1. sulvanite Cu$_{3}$VS$_{4}$ [P-43m, No. 215]: GW (G0W0@PBE) calculated electronic band gap 2.1 eV [measured: optical gap = 1.3 eV (at an unstated temperature, by infrared absorption)]
2. orthorhombic H$_{3}$OF [Pnma, No. 62], isolated sheet, 1-layer-thick film: HSE06@PBE calculated electronic band gap 9.2 eV
3. monoclinic Cd$_{4}$P$_{6}$ICl [C2, No. 5]: HSE06@PBE calculated electronic band gap 1.7 eV
4. tetragonal indium monosulfide [I4/mcm, No. 140]: vdW-DF calculated electronic band gap 0.7 eV [measured: InS (orthorhombic, Pnnm): band gap = 1.9 eV]
5. tetragonal YVAl$_{6}$ [I4mm, No. 107], (100) surface, d$_{slab}$ = 10.0 Å: DFT-PBEsol calculated electronic band gap 0.0 eV
6. rhombohedral SnGeSTe [R3m, No. 160], (11-20) surface, d$_{slab}$ = 8.2 Å: DFT-PBE calculated electronic band gap 0.7 eV
7. rhombohedral Ga$_{2}$TeSe [R3m, No. 160], isolated sheet, 2-layer: HSE06@PBE calculated electronic band gap 1.6 eV [measured: GaTe0.5Se0.5 (alloy, monoclinic, C2/m): band gap = 1.8 eV (nanostructure, photoluminescence)]
8. orthorhombic tantalum(V) oxide [Cmmm, No. 65], (110) surface, d$_{slab}$ = 7.4 Å: HSE06@PBE calculated electronic band gap 4.6 eV [measured: bulk Ta2O5 (phase not stated): band gap = 4.1 eV (approximate value)]
9. cubic molybdenum [Im-3m, No. 229]: BLYP calculated electronic band gap 0.0 eV [measured: band gap = 0 eV (a metal, no gap)]
10. hexagonal Ge$_{3}$Si [P6$_{3}$mc, No. 186], (10-10) surface, 10.4 Å thick hydrogen-passivated film: HSE06@PBE calculated electronic band gap 1.4 eV
11. triclinic Si$_{3}$GeC$_{2}$O$_{2}$S$_{2}$ [P1, No. 1]: GW (G0W0@PBE) calculated electronic band gap 3.6 eV
12. monoclinic Si$_{5}$GeN$_{8}$ [Pm, No. 6]: PBE0@PBE calculated electronic band gap 6.3 eV
13. tetragonal calcium tungsten oxide: DFT-r2SCAN calculated electronic band gap 4.6 eV
14. K [Im-3m], (001) surface, 13.0 Å film: DFT (LDA) calculated electronic band gap 0.0 eV [measured: bulk K (bcc, Im-3m): band gap = 0 eV (a metal, no gap)]
15. Si2N2O [Cmc21]: DFT-PBE calculated electronic band gap 4.9 eV
16. alpha-germanium monoselenide, isolated sheet, 1-layer-thick film: DFT-PBEsol calculated electronic band gap 1.1 eV [measured: GeSe (Pnma): band gap = 1.26 eV (nanostructure, 4 layers, diffuse reflectance)]